DFT results

- Ni3W4 (P6/mmm, no. 191): LDA V/N 13 Å³ per atom
- CaCr2S4 (P2/m, no. 10), parallel spins: PBEsol V/N 19 Å³ per atom
- C4Mo3Ti3 (P3m1, no. 156): PBEsol V/N 12 Å³ per atom
- Hf6NiPt (Pm-3, no. 200): PET-OMat-S (machine-learned potential) V/N 19 Å³ per atom
- FeGaSnZr6 (P-6, no. 174), ε_biax = -1% in the (0001) plane: PET-OMAD-S (machine-learned potential) V/N 20 Å³ per atom
- cobalt metal (Co) (Fm-3m, no. 225): r2SCAN V/N 11 Å³ per atom [observed: volume 11.13 Å³/atom (291 K, diffraction)]
- AlIn4N5 (Cm, no. 8): r2SCAN V/N 14 Å³ per atom
- Cl4MgMn (P2/m, no. 10): r2SCAN+rVV10 V/N 22 Å³ per atom